Simulation summary

According to DFT (LDA), ordered Mg0.5Zn0.5O in Cm has a theoretical smallest direct gap of 1.641 eV. As measured, Mg0.5Zn0.5O (alloy, P63mc) has a band gap of 4.5 eV (film).

According to DFT-r2SCAN, ZnSiN2 in P3m1 (-0.8% uniaxial strain along [1-100]) has a theoretical smallest direct gap of 1.126 eV.

According to HSEsol, HfZrSe4 in I-4m2 (-1.5% uniaxial strain along [001]) (remark: doubtful: the step to a band edge, which was taken from another method's bands, may not hold here) has a theoretical smallest direct gap of 0.467 eV.

According to DFT-PBE, In2Ga3AlN6 in Pm (+1.5% biaxial strain in the (001) plane) has a theoretical smallest direct gap of 0.584 eV.

At the PBE0@PBE level, Pb2ZrSnO6 in R3m shows a theoretical smallest direct gap of 5.212 eV.

At the DFT-PBE level, PbTiO3 in I4/mcm (P = 12 GPa) shows a theoretical smallest direct gap of 1.474 eV.

At the HSE06@PBE level, SiO2 in Cc shows a theoretical smallest direct gap of 7.532 eV. Experiment gives SiO2 (P42/mnm) an optical gap of 8.75 eV (single crystal, 290 K, optical absorption threshold).

At the GW (G0W0@PBE) level, cubic perovskite BaTiO3 ((001) plane strained biaxially by -2%) shows a theoretical smallest direct gap of 3.132 eV. In the lab, unstrained BaTiO3 (Pm-3m) shows a band gap of 3.41 eV (thermal gap from high-temperature equilibrium conductivity (above 600 C), conductivity minimum vs PO2).

At the revPBE+SOC level, wurtzite CdTe ((11-20)-plane biaxial strain: +2%, cell clamped out of plane) shows a theoretical smallest direct gap of 0.437 eV. Experiment gives CdTe (P63mc) a band gap of 1.47 eV (film, UV-Vis absorption).

At the HSE06@PBE level, InBN2 in Pmma shows a theoretical smallest direct gap of 1.397 eV.

At the HSE06@PBE level, monoclinic ZrO2 in P21/c (+2% axial strain in the [001] direction) shows a theoretical smallest direct gap of 5.664 eV. Experimentally, unstrained ZrO2 (monoclinic, P21/c) has a smallest direct gap of 5.3 eV (electron energy loss spectroscopy).

According to HSE06@PBE, gamma-Si3N4 in Fd-3m ((001)-plane biaxial strain: +1.5%, cell clamped out of plane) has a theoretical smallest direct gap of 4.517 eV. Experiment gives unstrained Si3N4 (γ, spinel, Fd-3m) a band gap of 5.05 eV.

At the DFT (LDA) level, WMoSe4 in P-6m2 shows a theoretical smallest direct gap of 1.274 eV. When WMoSe4 (alloy, P63/mmc) is measured, the smallest direct gap is 1.56 eV (optical absorption at room temperature).

According to DFT-PBE, rutile MgF2 ((001) plane strained biaxially by -1.2%) has a theoretical smallest direct gap of 7.066 eV. Experiment gives unstrained MgF2 (P42/mnm) a band gap of 12.4 eV (reflectance).

At the DFT-HSE06 level, SnHfO4 in Cmmm (constrained to the SnGeO4 lattice) shows a theoretical smallest direct gap of 4.805 eV.

According to HSE06@PBE, MgO ((001) plane strained biaxially by +2%) has a theoretical smallest direct gap of 6.187 eV. In experiments on unstrained MgO (rocksalt, Fm-3m), the band gap is 7.77 eV (300 K).

According to HSE06@PBE, bixbyite Al2O3 has a theoretical smallest direct gap of 7.048 eV. Experimentally, Al2O3 (corundum, R-3c) has a band gap of 9.1 eV (300 K, normal-incidence specular reflectance).

At the DFT-PBE level, Y2TaAsO8 in Cm (-1% biaxial strain in the (100) plane) shows a theoretical smallest direct gap of 3.226 eV.

According to PBE0, Pb3SnTi2O9 in Cm (-0.5% uniaxial strain along [010]) (remark: doubtful: the cell may not be fully relaxed) has a theoretical smallest direct gap of 4.664 eV.

At the PBE0 level, Li4TeO5 in P-1 shows a theoretical smallest direct gap of 5.511 eV.

According to DFT-PBEsol, WMo2S6 in P3m1 has a theoretical smallest direct gap of 1.579 eV.

According to HSEsol, ordered Al1.75Ga0.25NP in Pm (P = 4 GPa) has a theoretical smallest direct gap of 0.376 eV.

At the HSE06@PBE level, ZnSnO3 in R32 ((0001) plane strained biaxially by +2.4%) shows a theoretical smallest direct gap of 2.663 eV. Measurements on unstrained ZnSnO3 (R-3) find a band gap of 3.7 eV (powder, optical absorption).

At the GW (G0W0@PBE) level, hexagonal BN ((0001) plane strained biaxially by -1%) shows a theoretical smallest direct gap of 5.255 eV. Measurements on BN (hexagonal layered, P63/mmc) find a smallest direct gap of 6.36 eV (film, 300 K, photocurrent excitation spectroscopy).